Simulation summary

## Cs2Au3Zn3 (P3m1)
r²SCAN+rVV10 results
net moment: 0.00 μB/atom

## Pd5IrTe4 (C2)
r²SCAN+rVV10 results
net moment: 0.00 μB/atom

## Pb2Ti3O8 (C2/m)
r²SCAN+rVV10 results
density: 6.44 g/cm³
energy above competing phases: 39 meV/atom
cohesive energy: 6.11 eV/atom

## cadmium iodide (P42/nmc)
optB86b-vdW results
net moment: 0.00 μB/atom

## ThPaAl4 (F-43m)
r²SCAN results
volume: 20.5 Å³/atom

## alpha-lead dioxide (Pbcn)
r²SCAN results
energy of formation: -0.96 eV/atom
experimental value: formation enthalpy -265.8 kJ/mol (α, 298 K)

## Na24BeTe7F12 (P-43m)
r²SCAN results
shear modulus: 23 GPa
Young's modulus: 57 GPa

## Y2OsBr2 (R3m), nonmagnetic calculation
rev-vdW-DF2 results
theoretical band gap: 0.00 eV

## silver copper sulfide (Cmcm)
r²SCAN+rVV10 results
net moment: 0.00 μB/atom

## Mg2NbBO6 (Pnma)
r²SCAN results
net moment: 0.00 μB/atom

## LiMgOsH6 (P-4m2)
r²SCAN results
volume: 8.3 Å³/atom

## perovskite strontium molybdate(IV) (Pm-3m)
r²SCAN results
volume: 12.7 Å³/atom

## potassium bromate (R3m)
r²SCAN results
largest coupling of a longitudinal thickness vibration: 39.7 %
largest longitudinal piezoelectric strain coefficient: 44.7 pC/N
largest longitudinal piezoelectric stress coefficient: 0.87 C/m²
largest transverse coefficient e31,f of a clamped film: 0.28 C/m²
largest longitudinal piezoelectric voltage coefficient: 534.3 mV m/N
largest harvesting figure e31,f²/ε: 0.9 GPa

## TlSnF3 (Cc)
r²SCAN+rVV10 results
net moment: 0.00 μB/atom

## Ti3Fe4Zn (Im-3m)
r²SCAN results
density: 6.69 g/cm³
energy above competing phases: 104 meV/atom
cohesive energy: 4.40 eV/atom
states at Fermi level: 0.56 per eV per atom

## K2GeSiSe4 (I-42m)
HSE results
theoretical band gap: 2.00 eV

## ScZrFe4Si4 (P4/mmm)
r²SCAN results
largest atomic moment: 2.53 μB
magnetisation: 0.81 T
size of the spin polarisation at Fermi level: 20 %
lead of parallel spins over the best other order: 9.7 meV per magnetic atom

## CdGeSiO5 (C2/c)
a calculation of effective masses (r²SCAN on HSE06's structure, without spin-orbit coupling) results
mean hole mass: 4.35 mₑ
density-of-states mass of the electrons: 0.34 mₑ
electron mass in the lightest direction: 0.31 mₑ
electron mass in the heaviest direction: 0.37 mₑ
electrons' distance to the next band at their edge: 2.58 eV
density-of-states mass of the holes: 10.75 mₑ

## strontium iodide (Pnma)
r²SCAN+rVV10 results
volume: 45.9 Å³/atom
experimental value: volume 42.38 Å³/atom (diffraction)

## KSn2Se4 (Cm)
DD-RSH-CAM with spin-orbit coupling results
theoretical band gap: 2.53 eV

## LiGaTeS (Pna21)
r²SCAN results
density: 3.94 g/cm³
energy above competing phases: 19 meV/atom
cohesive energy: 3.36 eV/atom

## KZnVO4 (Cc)
r²SCAN, static, by perturbation theory results
powder's static d: 3.96 pm/V
static d for like polarisations in the best direction: 5.97 pm/V

## K2Th2P3F (R-3m)
r²SCAN, of the electrons alone, at long wavelengths results
refractive index: 2.749
birefringence: 1.014

## CaRuB4 (Cmmm)
r²SCAN results
resistivity at 300 K of a square wire 8 nm wide in r2SCAN: 29.4 μΩ cm

## scheelite-type potassium perrhenate
DD-r²SCANH with spin-orbit coupling results
theoretical band gap: 7.75 eV

## Na5Pt3B (P-62m)
r²SCAN results
density: 7.76 g/cm³
energy above competing phases: 202 meV/atom
cohesive energy: 3.29 eV/atom
states at Fermi level: 0.27 per eV per atom

## Rh2Pd2Be3Al (P4/mmm)
r²SCAN results
density: 8.44 g/cm³
energy above competing phases: 79 meV/atom
cohesive energy: 4.97 eV/atom
states at Fermi level: 0.25 per eV per atom

## Fe3NiN (Pm-3m)
r²SCAN results
largest atomic moment: 2.57 μB
magnetisation: 1.94 T
lead of parallel spins over the best other order: 102 meV per magnetic atom
experimental value: saturation moment per atom 1.44 μB

## WAs2Te2 (P3m1)
r²SCAN+rVV10 results
remark: without LO-TO splitting
top optical phonon: 315 cm-1

## BiAuO2 (C2/m)
r²SCAN results
density: 10.02 g/cm³
cohesive energy: 3.62 eV/atom

## Cu2Ga2Se3S (Pm)
HSE results
net moment: 0.00 μB/atom

## Ga2Se5 (P21)
r²SCAN+D4 results
energy of formation: -0.46 eV/atom